{"formula": "trigonal EuZn2P2", "sg": "P-3m1", "xc": "vdW-DF-cx", "spin magnetic moment μ_S on the europium atom [Bohr magnetons]": 6.69}
{"formula": "cubic Tl3TaS4", "sg": "I-43m", "xc": "HSEsol", "cell length a [Å]": 7.630, "expt.": "a = 7.67 Å (diffraction)"}
{"formula": "rhombohedral TlBiTe2", "sg": "R-3m", "xc": "DFT (PBEsol)", "atomic volume [Å^3/atom]": 33.8}
{"formula": "bcc Cs", "xc": "rVV10", "remark": "from a calculation that gave no moduli", "elastic stiffness constant C11 [GPa]": 2.7, "elastic stiffness constant C12 [GPa]": 2.4, "elastic stiffness constant C13 [GPa]": 2.4, "elastic stiffness constant C33 [GPa]": 2.7, "elastic stiffness constant C44 [GPa]": 1.7, "elastic stiffness constant C66 [GPa]": 1.7, "expt.": "C11 = 2.47 GPa (bcc, single crystal, 78 K), C12 = 2.06 GPa (cubic, single crystal, 78 K), C44 = 1.48 GPa (bcc, single crystal, 78 K)"}
{"formula": "rock-salt BaSe", "sg": "Fm-3m", "case": "at the r2SCAN+rVV10 geometry", "xc": "r2SCANh", "computed VBM–CBM gap [eV]": 2.89, "expt.": "band gap = 3.42 eV (NaCl type, single crystal, 2 K, indirect, X conduction band to Gamma valence band)"}
{"formula": "orthorhombic CeRhAs", "sg": "Pnma", "xc": "DFT (PBE)", "spin magnetic moment μ_S on the cerium atom [Bohr magnetons]": 0.00}
{"formula": "alpha-Bi2O2(SeO3)", "xc": "RPBE", "remark": "it relaxed far from the starting structure", "cell length a [Å]": 12.475, "unit-cell parameter b [Å]": 17.159, "c-axis length [Å]": 5.654, "expt.": "a = 11.425, b = 16.244, c = 5.487 Å (293 K, diffraction, on the paper's own axes)"}
{"formula": "α-CsCl", "xc": "RPBE", "remark": "without LO-TO splitting", "highest Γ-point phonon frequency [cm⁻¹]": 48, "expt.": "CsCl (Pm-3m): highest zone-centre phonon = 101 cm⁻¹ (film, far-infrared transmission)"}
{"formula": "orthorhombic BaFeF4", "sg": "Cmc2_1", "xc": "hybrid DFT (HSE06)", "formation energy [eV atom⁻¹]": -3.32}
{"formula": "α-NaVO3", "sg": "C2/c", "xc": "DFT (r2SCAN)", "atomic volume [Å^3/atom]": 13.8, "expt.": "NaVO3 (Cc): volume = 13.74 Å³/atom (diffraction)"}
{"formula": "monoclinic Na2CdGe2S6", "sg": "Cc", "xc": "OFR2", "formation energy [eV atom⁻¹]": -0.73}
{"formula": "orthorhombic YAlO3", "sg": "Pnma", "case": "structure relaxed with r2SCAN+D4", "xc": "DFT (r2SCAN)", "ε_∞": 3.84, "expt.": "electronic permittivity = 3.625 (orthorhombic distorted perovskite (Pbnm), single crystal, along b, 300 K, spectroscopic ellipsometry)"}